Q: What does LDA give for CdPbSe2 (P-4m2)?
A: The directionally averaged hole effective mass (harmonic mean) is 0.661 m_e.

Q: What does PBE give for B3 ZnO (+2.4% axial strain along [110] at fixed cross-section)?
A: The directionally averaged hole effective mass (harmonic mean) is 0.323 m_e, the strain energy per atom is 4.089 meV per atom and the uniaxial stress (+ tensile, − compressive) is 4.637 GPa.
As measured, unstrained ZnO (wurtzite, P63mc) has a hole mass of 0.59 m_e (single value).

Task: estimate the SCAN result for tetragonal beryllium zinc sulfide (BeZnS2) (P-4m2, #115) (uniaxial [001] strain of -1.2%).
Answer: directionally averaged hole effective mass (harmonic mean) 0.454 m_e, strain energy per atom 0.721 meV per atom and uniaxial stress (+ tensile, − compressive) -1.083 GPa

Q: What does PBEsol give for tetragonal CsZnPS4 (I-4, #82) (remark: doubtful)?
A: The directionally averaged hole effective mass (harmonic mean) is 1.342 m_e.

Task: estimate the PBE result for tetragonal Ga2AlPAs2 (I-4m2, #119).
Answer: directionally averaged hole effective mass (harmonic mean) 0.154 m_e

Task: estimate the PBE result for GaAl3N4 (I-42m) (-1.5% biaxial strain in the (100) plane).
Answer: directionally averaged hole effective mass (harmonic mean) 0.624 m_e, strain energy per atom 4.370 meV per atom and average in-plane stress (tensile positive) -4.284 GPa

Task: estimate the PBEsol result for fluorite-type SrCl2 (Fm-3m, #225).
Answer: directionally averaged hole effective mass (harmonic mean) 1.012 m_e, VRH shear modulus G 15.05 GPa, Hill-averaged Young's modulus 39.89 GPa, stiffness matrix element C11 73.21 GPa and stiffness matrix element C12 20.56 GPa
When it is measured, the shear modulus is 14.41 GPa (fluorite, single crystal, 298 K, isotropic Hill average from single-crystal elastic constants, Brillouin scattering), the C11 is 70.2 GPa and the C12 is 16.4 GPa (195 K, ultrasonic pulse echo).

Task: estimate the PBE+D3(BJ)+SOC result for B1 BaS.
Answer: directionally averaged hole effective mass (harmonic mean) 0.564 m_e